RPBE gives BTaC2 (P63mc) a hole effective mass (harmonic mean over directions) of 0.120 mₑ.

SevenNet-l3i5 (machine-learned potential) gives ordered Ge0.25Si0.75O2 (C2) a frequency of the lowest Γ-point optical mode (negative values denote imaginary frequencies) of 45.99 cm^-1.

MS2 gives GaAlN2 (P3m1) (+2% uniaxial strain along [0001], other dimensions held) a CBM effective mass of 0.22 mₑ.

GGA-PBE predicts that TaMoSe4 (P-3m1) ((0001) biaxial strain, ε = -0.75%) has a DOS within ~0.4 eV of EF of 0.353 states/eV per atom.

MS2 gives a 2D slab of GaTe a computed minimum direct band gap of 2.088 eV.

rev-vdW-DF2 predicts that AlPS4 (P-42c) ((001) biaxial strain, ε = +1%) (remark: without LO-TO splitting) has a highest phonon wavenumber at q = 0 (without LO–TO splitting) of 565 cm^-1.

PET-OMat-S (machine-learned potential) predicts that AlC2N (Pmm2) has a frequency of the lowest Γ-point optical mode (negative values denote imaginary frequencies) of -560.6 cm^-1.

GGA-PBEsol gives RuNiGe4 (R-3m) (+2% [11-20] uniaxial strain) a unit-cell parameter c of 19.99 Å, a crystal density of 7.795 g cm⁻³, an avg. NN distance rNN of 2.462 Å, a shortest Ni–neighbor distance in the first coordination shell of 2.443 Å, a longest Ni bond length in the first coordination shell of 2.495 Å and a mean lateral strain ε_lat of -0.824 %.

r²SCAN predicts that SbTiO3 (P4mm) (remark: not the ground state) has a magnetic moment per atom of 0.00 Bohr magnetons per atom.

r²SCAN gives ordered Ta0.75Nb0.25Ru (Pmmm) (at 3 gigapascals) a volume per atom of 15.7 Å3/atom.

As measured, Al2O3 (R-3c) has a volume of 8.47 Å³/atom (diffraction). GGA-PBE gives Al2O3 (R3m) a volume per atom of 9.3 Å3/atom.

GGA-PBE predicts that ordered KSnP0.5Sb0.5 (P3m1) has a cell length a of 4.259 Å, a unit-cell parameter c of 13.02 Å, a crystal density of 3.802 g cm⁻³ and an avg. NN distance rNN of 3.013 Å.

r²SCAN predicts that HfGeZrTiO8 (I-4) (+2.4% biaxial strain in the (001) plane) has a volume per atom of 10.8 Å3/atom.

GGA-PBEsol gives ordered Co2Hf0.5Zr0.5Si2 (C2/m) (-2% [100] uniaxial strain) a volume per atom of 13.0 Å3/atom.

GGA-PBE gives Re2Co21B6 (Fm-3m) a ΔEf of -0.19 eV/atom.

r2SCAN+rVV10 gives ZnSn3O4 (P4mm) (at 4.5 gigapascals) a computed VBM–CBM gap of 0.36 eV.

GGA-PBEsol predicts that ordered Ge0.375Si0.625 (P3m1) has a frequency of the lowest Γ-point optical mode (negative values denote imaginary frequencies) of 61.23 cm^-1.

LDA predicts that ordered Sr0.5Ca0.5TiO3 (Imm2) has a ΔEf of -3.59 eV/atom.

SCAN gives Ni4In7Sb (R3m) a DOS within ~0.4 eV of EF of 0.427 states/eV per atom.

GGA-PBE gives Cu3Mn (Pmmm) (using the Cu3Zn cell parameters) a DOS within ~0.2 eV of EF of 0.539 states/eV per atom, an average Fermi velocity of 4.787 10⁵ m/s, an electron spin polarization in an energy window around EF of -48.56 % and a maximum spin magnetic moment on a single atom of 3.416 μ_B.

rVV10 predicts that CrPtS4 (P2/m) ((100) biaxial strain, ε = +3%) has a volume per atom of 18.9 Å3/atom.

TPSS predicts that GeBi2SeTe3 (Imm2) (remark: doubtful: it includes the strain energy of another functional's geometry) has a ΔEf of -0.14 eV/atom.

GGA-PBEsol gives Li2SnPbI6 (P4/mmm) a CBM effective mass of 0.09 mₑ.

GW (G0W0 from PBE) gives Pb2ScTaO6 (Pmm2) a computed minimum direct band gap of 3.431 eV.